Ni in Fm-3m
functional: GGA-PBE
elastic stiffness constant C12: 157.8 GPa
elastic stiffness constant C44: 131.9 GPa
highest spin moment of any atom: 0.702 Bohr magnetons
νH: 0.290
longitudinal sound speed in the polycrystalline material: 6.056 km s⁻¹
transverse sound velocity vt of the polycrystalline aggregate: 3.293 km s⁻¹
measured: C12 = 152 GPa (fcc, single crystal), C44 = 124 GPa (fcc, single crystal), ordered moment = 0.6 μB (for Ni, reduced to saturation at 0 K), Poisson's ratio = 0.31 (fcc, 298 K), longitudinal speed of sound = 5777 m/s (fcc, polycrystal), transverse speed of sound = 2960 m/s, or 2.96 km/s (from measured elastic properties)